{"compound": "Cu2 Ge1 Te4 Zn1", "space_group": "I-4, tetragonal", "system": "at 6 GPa", "method": "HSE", "theoretical min. direct gap [eV]": 0.966}
{"compound": "LaAu2GaO4", "space_group": "C2/m", "system": "on the lattice of LaAu2AlO4", "method": "optPBE-vdW", "theoretical min. direct gap [eV]": 1.167}
{"compound": "Ag2InAsS4", "space_group": "I-4", "method": "mTASK", "theoretical min. direct gap [eV]": 2.036}
{"compound": "La1 Na1 O8 S1 Se1", "space_group": "P3m1, trigonal", "method": "evGW@r²SCAN", "theoretical min. direct gap [eV]": 8.710}
{"compound": "Hf3 N8 Si3", "space_group": "C2, monoclinic", "method": "evGW@r²SCAN", "theoretical min. direct gap [eV]": 3.235}
{"compound": "pyrite-type GeN2", "space_group": "Pa-3, cubic", "method": "GW (G0W0 from PBEsol)", "theoretical min. direct gap [eV]": 4.193}
{"compound": "semseyite (Pb9Sb8S21)", "system": "+3.38% shear strain between [100] and [010]", "measured": "unstrained Pb9Sb8S21 (semseyite, C2/c): band gap = 1.5 eV", "method": "r²SCAN", "theoretical min. direct gap [eV]": 1.803}
{"compound": "Ag1 Au1 Cl6", "space_group": "P312, trigonal", "system": "at 1 GPa", "method": "ωB97X", "remark": "doubtful", "theoretical min. direct gap [eV]": 5.559}
{"compound": "ordered GaSe0.5S0.5", "space_group": "P2/m, monoclinic", "system": "+0.5% uniaxial strain along [010]", "method": "PBE0", "theoretical min. direct gap [eV]": 3.107}
{"compound": "Cd2 P2 Sr1", "space_group": "P-3m1, trigonal", "system": "on the lattice of CaCd2P2", "measured": "Cd2 P2 Sr1 (P-3m1): band gap = 1.29 eV (a direct gap, at 298 K, by photoluminescence, on a powder)", "method": "GGA-PBEsol", "theoretical min. direct gap [eV]": 1.013}
{"compound": "Bi1 Ge1 Sc1 Te4", "system": "atomically thin sheet, +1.5% biaxial strain in its plane", "method": "GW (G0W0 from PBEsol)", "theoretical min. direct gap [eV]": 1.298}
{"compound": "Cu6 Mo1 S8 Sn1", "space_group": "F-43m, cubic", "method": "GGA-PBEsol", "theoretical min. direct gap [eV]": 0.470}